Compound & Symmetry & Functional & Remark & Volume [Å3/atom] & lab value \\
\hline
ZnGePAs & #160 & DFT (PBEsol) & - & 21.2 & - \\
MoW5C3Si3 & P31m & SevenNet-0 (machine-learned potential) & - & 12.8 & - \\
MgCu2O3 & Pmmn & MACE-MPA-0 (machine-learned potential) & - & 10.4 & volume 9.94 Å³/atom (diffraction) \\
Zn3Hg3S4Se2 & P1 & DFT (PBE) & - & 24.8 & - \\
Co-Ni-Al compound CoNiAl$_2$ & #4 & DFT (PBEsol) & - & 11.9 & - \\
bcc niobium & - & MACE-MPA-0 (machine-learned potential) & - & 18.2 & volume 18.07 Å³/atom (diffraction) \\
ordered In$_{0.25}$Ga$_{0.5}$Al$_{0.25}$P$_{0.75}$As$_{0.25}$ & #8 & SevenNet-l3i5 (machine-learned potential) & - & 22.7 & - \\
In$_3$PSb$_2$ & #119 & PET-OMAD-S (machine-learned potential) & - & 31.3 & - \\
Ti-Cu-Al compound TiCu$_2$Al & #99 & DFT (PBE) & - & 13.9 & TiCu2Al (Fm-3m): volume 13.66 Å³/atom (diffraction) \\
ordered ZnSe$_{0.25}$S$_{0.75}$ & #8 & PET-MAD-S 1.6 (machine-learned potential) & - & 20.3 & - \\
lithium cuprate & #71 & DFT (PBEsol) & - & 9.7 & volume 9.62 Å³/atom (diffraction) \\
AgSrSF & #129 & DFT (r2SCAN) & - & 18.9 & - \\
Ti$_2$GeO$_6$ & #5 & DFT (PBE) & - & 18.2 & - \\
Ni-Pd compound NiPd & #166 & DFT (PBE) & - & 13.3 & - \\
CsCl-type iron monoaluminide & - & DFT (PBE) & - & 11.9 & volume 12.32 Å³/atom (diffraction) \\
sodium selenite & #150 & DFT (PBE) & doubtful: the cell isn't fully relaxed & 15.4 & Na2SeO3 (P21/c): volume 14.03 Å³/atom (293 K, diffraction) \\
Ga$_3$P$_2$Sb & #156 & DFT (PBEsol) & - & 22.7 & - \\
rhombohedral bismuth triiodide & #148 & MACE-MPA-0+D3(BJ) (machine-learned potential) & - & 41.5 & volume 42.23 Å³/atom (diffraction) \\
ordered Si$_{0.5}$Ge$_{0.5}$O$_2$ & #20 & DFT (PBEsol) & - & 14.6 & - \\
ordered CdSe$_{0.25}$S$_{0.75}$ & #215 & PET-OMat-S (machine-learned potential) & - & 27.1 & - \\
Si4Ge3C & P-43m & GFN1-xTB (tight binding) & - & 19.5 & - \\
sinoite (disilicon dinitride oxide) & - & MACE-MPA-0 (machine-learned potential) & - & 12.2 & volume 11.76 Å³/atom (diffraction) \\
ordered BiSbSe$_{1.5}$Te$_{1.5}$ & #8 & DFT (PBE) & - & 33.3 & - \\
rock-salt yttrium nitride & #225 & DFT (PBE) & - & 14.8 & volume 14.65 Å³/atom (diffraction) \\